Simulation summary

Formula, Space group, Case, Method, Remark, Result, observed
tetragonal BaRu₂GeP, I4mm, -, BLYP, -, theoretical E_gap 0.0 eV, -
tetragonal Ba₂IrO₄, I4/mmm, "biaxial ε∥ = +1%, (001) plane", HSE06, -, theoretical E_gap 0.0 eV, "Ba2IrO4 (I4/mmm): band gap = 0.11 eV (film, 295 K, optical absorption edge)"
NbCu2, P6/mmm, -, HSE06, -, incompressibility 171 GPa, -
monoclinic HfSnS₂Se₂, Cm, -, rVV10, -, density of electronic states g(E) within roughly 0.2 eV on either side of the Fermi level 0.225 states/eV per atom; VRH shear modulus G 15.51 GPa; Young's modulus E in the Hill approximation 39.90 GPa; Hill-averaged Poisson ratio 0.286, -
rhombohedral Sc₄Pd₂AgIn, R-3m, -, PET-OMat-S (machine-learned potential), -, elastic modulus C44 22.42 GPa; Hill-averaged Poisson ratio 0.370; polycrystalline longitudinal sound velocity 4.344 km/s; polycrystalline transverse sound velocity 1.971 km/s; Debye temperature derived from elastic moduli 244.5 K, -
Ba2La2O5, P21/c, -, PBEsol, doubtful, hole effective mass (harmonic mean over directions) 2.765 m₀, -
Sc3Ga2N5, I-4m2, -, vdW-DF3-opt2, -, theoretical E_gap 2.1 eV, -
tetragonal UGeO₄, I4₁/amd, -, PBEsol+SOC, -, maximum local spin moment 1.618 Bohr magnetons; maximum absolute local orbital moment 2.282 Bohr magnetons, -
TaTcIrAl, P4/nmm, -, MS1, doubtful, density of electronic states g(E) within roughly 0.4 eV on either side of the Fermi level 0.234 states/eV per atom, -
orthorhombic Rb₄Mg₂SnSi, Amm2, in the Cs₄Mg₂SnSi lattice, PET-OMat-S (machine-learned potential), -, VRH shear modulus G 4.05 GPa; Young's modulus E in the Hill approximation 10.27 GPa; Hill-averaged Poisson ratio 0.268; polycrystalline longitudinal sound velocity 2.292 km/s; polycrystalline transverse sound velocity 1.290 km/s; Debye temperature derived from elastic moduli 119.4 K, -
cubic Ta₆WSi, Pm-3, -, HSEsol, -, volume per atom 17 A^3/atom, -
orthorhombic PdAg, Pmmn, -, MACE-MPA-0 (machine-learned potential), -, volume per atom 17 A^3/atom, -
monoclinic Mn₅B₂, C2/c, -, LDA, -, density of electronic states g(E) within roughly 0.4 eV on either side of the Fermi level 1.195 states/eV per atom; spin polarization near EF 4.57 %; maximum local spin moment 0.535 Bohr magnetons, -
Sr2Rh4CuSb3, P-4m2, -, PBEsol, -, volume per atom 21 A^3/atom, -
hexagonal In₂Se, P6₃/mmc, -, LDA, -, volume per atom 26 A^3/atom, -
orthorhombic TlSr₂BiO₅, Immm, -, LAK, -, theoretical E_gap 1.9 eV, -
Gd9ZnGa2, Cmmm, -, r²SCAN, -, ΔEf -0.3 eV/atom, -
tetragonal CuGeBi₂, I-42d, -, OFR2, doubtful: it includes the strain energy of another functional's geometry, ΔEf 0.3 eV/atom, -
hexagonal K₂ScInO₄, P-6m2, -, HSE06, -, theoretical minimum direct energy gap 4.009 eV; hole effective mass (harmonic mean over directions) 1.227 m₀, -
Sn4S6SeTe, R3m, +1.8% shear strain between [11-20] and [0001], HSE06, -, theoretical E_gap 1.0 eV, -
trigonal Hf₃NbC₂Si₂, P-3m1, "P-3m1 configuration, 17% heteroatomic pairs", PET-MAD-S 1.6 (machine-learned potential), -, volume per atom 15 A^3/atom, -
NaCl-type HgSe, -, rock-salt (B1) input geometry, HSE06, -, density of electronic states g(E) within roughly 0.2 eV on either side of the Fermi level 0.432 states/eV per atom; average vF 6.148 10⁵ m/s, -
tetragonal BaMgZn₅P₂, P4/mmm, -, PBEsol, -, volumetric mass density 5.545 g/cm3; mean nearest-neighbour distance 2.619 angstrom; a 3.892 angstrom; cell length c 10.88 angstrom; first-shell ⟨d⟩ at the Zn site 2.765 angstrom, -
fluorite-type LaH2, Fm-3m, -, HSEsol, -, volume per atom 15 A^3/atom, volume = 15.17 Å³/atom (diffraction)